We ran r2SCAN+U on Na3Cu2FeO6 (C2/m) and found that its volume is 10.5 Å³/atom.
When orthorhombic Cd2ZnS3 (Imm2) is calculated with r2SCAN, the volume is 23.3 Å³/atom.
We ran r2SCAN+rVV10 on tetragonal MgGaAlS4 (I-4) and found that its volume is 21.8 Å³/atom.
When cubic Mn5PdS8 (F-43m) is calculated with r2SCAN, the volume is 18.2 Å³/atom.
When 3R beta-CuSCN is calculated with r2SCAN+rVV10, the volume is 16.6 Å³/atom. Measurements on CuSCN (Pbca) find a volume of 16.53 Å³/atom (diffraction).
When hexagonal CsHgTl4 (P-6m2) is calculated with r2SCAN, the volume is 35.1 Å³/atom.
When tetragonal ScNi4Zn8 (I4/mmm) is calculated with r2SCAN, the volume is 13.3 Å³/atom.
We ran r2SCAN+rVV10 on hexagonal Ba3Te2O9 (P6_3/mmc) and found that its volume is 15.1 Å³/atom. As measured, it has a volume of 15.19 Å³/atom (diffraction).
We ran r2SCAN+rVV10 on tetragonal Sr8Sb4OF2 (I4/mmm) and found that its volume is 28.8 Å³/atom.
We ran r2SCAN on trigonal Mn2CrO6 (P-31m) and found that its volume is 9.1 Å³/atom.
When monoclinic Sc5Al3 (C2/m) is calculated with r2SCAN, the volume is 21.9 Å³/atom.
When Sr3Al2As4 (C2/c) is calculated with r2SCAN+rVV10, the volume is 26.6 Å³/atom.